Calculated properties

According to DFT (LDA), In2Ga2S2TeSe (space group P31m) (remark: doubtful: it includes the strain energy of another functional's geometry) has an alloy formation enthalpy from the P-6m2 parent compounds InGaSSe and InGaSTe of 1.123 meV/atom.
At the DFT (LDA) level, a sheet of TaSn3Se8 (space group C2/m) (2 layers) (remark: doubtful) shows an average DOS within approximately ±0.2 eV of the Fermi level of 0.242 states/eV per atom.
According to PET-OMAD-S (machine-learned potential), rhombohedral TiTaC2 (11-20) (space group R-3m, No. 166) (4.6 Å thick) has a surface energy γ of 3.99 J/m².
According to DFT (PBEsol), orthorhombic CrGeTe2 (001) (space group Pnnm, No. 58) (4.0 Å thick) has a workfunction of 4.28 eV.
According to DFT (r2SCAN), In substituting for Si (next to 4 Si) in Si5Ge3 (space group P-43m) (20% In) (remark: doubtful) has a net spin magnetization integrated over the cell of 0.312 μB and a maximum atom-resolved spin moment of 0.049 μB.
According to MACE-MPA-0 (machine-learned potential), hexagonal Ti3Ni3BSi2 (space group P-62m, No. 189) has a cell volume per atom of 12.3 Å³/atom.
At the HSE06+D3(BJ) level, a sheet of BiSbTe3 (space group R3m) (2 layers) (remark: doubtful) shows an electron affinity χ of 4.41 eV.
At the DFT (PBE) level, fcc nickel (311) (9.5 Å thick) shows a mean nearest-neighbor separation of 2.430 Å, a separation of the film's two opposite outermost atomic planes of 8.249 Å and a minimum atomic pair distance r_min of 2.403 Å.
At the DFT (PBEsol) level, orthorhombic WMo (010) (space group Cmmm, No. 65) (9.0 Å thick) shows an average DOS within approximately ±0.2 eV of the Fermi level of 0.834 states/eV per atom.
At the DFT (PBE) level, orthorhombic WRuIr2O8 (space group Cmmm, No. 65) shows an a-axis length of 6.502 Å, a b-axis lattice constant of 6.641 Å and a c-axis lattice parameter of 6.189 Å.
According to DFT (LDA), monoclinic Sn2GeSiC2N8 (space group Pm, No. 6) has a cell volume per atom of 10.7 Å³/atom.
According to HSE06@PBE, a (100) thin film of Mg4ZnO5 (t_film ≈ 13 Å, surface ∥ parent {211}_cubic) has a computed E_g of 1.78 eV.
At the HSE06+D4 level, monoclinic Al2PAs (010) (space group Cm, No. 8) (9.9 Å thick) shows an electron affinity χ of 4.43 eV.
At the DFT (PBE) level, tetragonal AlGaAs2 (space group P4/mmm, No. 123) shows a calculated density of 5.338 g/cm³, a mean nearest-neighbor separation of 2.674 Å, a mean Al–neighbor distance (6 nearest neighbors) of 2.677 Å and a mean Ga–neighbor distance (6 nearest neighbors) of 2.677 Å.
According to SevenNet-0 (machine-learned potential), B substituting for Si (site 1 of 2) in Si3GeO8 (space group C2) (1 in 12) has a ΔE_sub of 3.45 eV.
At the HSEsol level, antifluorite potassium sulfide shows a computed E_g of 3.23 eV.
At the DFT (PBE) level, orthorhombic GeZrO4 (100) (space group Cmmm, No. 65) (6.5 Å thick) shows an ionization potential of 7.75 eV.
According to PBE+D3, monoclinic Bi4S5Te (space group C2/m, No. 12) has an electron effective mass of 0.19 m0.
At the DFT (r2SCAN) level, a Mo atom occupying a W lattice site (Mo_{W}) (next to 1 Ge and 9 Si) in orthorhombic W3GeSi5 (space group Fmm2, No. 42) (1 in every 9 substituted) shows an a-axis length of 4.569 Å, a b-axis lattice constant of 13.71 Å, a c-axis lattice parameter of 7.865 Å, an average nearest-neighbor distance at the 10-coordinate dopant site of 2.625 Å and a ΔV/V (per-atom volumes) of -0.027 %.
According to DFT (LDA), cubic cadmium selenide (001) (space group Fm-3m, No. 225) (17.2 Å thick) (remark: doubtful) has an average DOS within approximately ±0.2 eV of the Fermi level of 0.242 states/eV per atom.
According to DFT (PBEsol), hexagonal MgCdZnTe3 (10-10) (space group P6_3mc, No. 186) (7.7 Å thick) has a computed lowest direct band-gap energy E_dir of 1.663 eV.
According to PBE+D3(BJ), a neutral vacant Ga site (Va_{Ga}) in rhombohedral InGaPAs (space group R3m, No. 160) (28-atom cell, μ_i = μ_i(pure element)) has a formation energy E_f of 2.33 eV.
At the DFT (PBE) level, FeB-type titanium monosilicide shows an a-axis length of 6.531 Å, a b-axis lattice constant of 3.650 Å and a c-axis lattice parameter of 5.008 Å. In experiments on TiSi (Pnma), a = 6.55, b = 3.64, c = 4.99 Å (published cell of synthetic TiSi, on the paper's own axes).
At the DFT (LDA) level, a neutral vacant Te site (Va_{Te}) (site 1 of 3) in trigonal Mo4S5Te3 (space group P3m1, No. 156) (36-atom cell, μ_i = μ_i(pure element)) (remark: doubtful: it includes the strain energy of another functional's geometry) shows a formation energy E_f of 2.11 eV.
At the DFT (PBEsol) level, the (110) surface of AuGaAl (space group P4mm) (10.8 Å film) shows a workfunction of 4.63 eV.
According to DFT (r2SCAN), tetragonal Ba2SrSnHf4O12 (space group I4/mmm, No. 139) has a computed E_g of 3.92 eV.
At the DFT (PBEsol) level, rhombohedral MgCdSnGeO6 (space group R3, No. 146) shows an E_form of -1.84 eV atom⁻¹.
At the DFT (r2SCAN) level, rhombohedral lithium osmate (11-20) (space group R-3c, No. 167) (7.6 Å thick) shows an average DOS within approximately ±0.2 eV of the Fermi level of 0.367 states/eV per atom.
According to DFT (PBE), triclinic InAl3Ga2N6 (space group P1, No. 1) (remark: doubtful: it includes the strain energy of another functional's geometry) has an alloy formation enthalpy from the R3 parent compounds InGa5N6 and InAl5N6 of 1.362 meV/atom.
According to SCAN, tetragonal SiGeC2 (100) (space group P-4m2, No. 115) (11.0 Å thick hydrogen-passivated film) has an ionization potential of 4.83 eV.
According to vdW-DF, orthorhombic HfSnS4 (110) (space group Imma, No. 74) (5.1 Å thick) has an electron affinity χ of 4.74 eV.
At the DFT (PBEsol) level, the (001) surface of IrCoSi2 (space group P21) (13.7 Å film) shows a workfunction of 4.75 eV.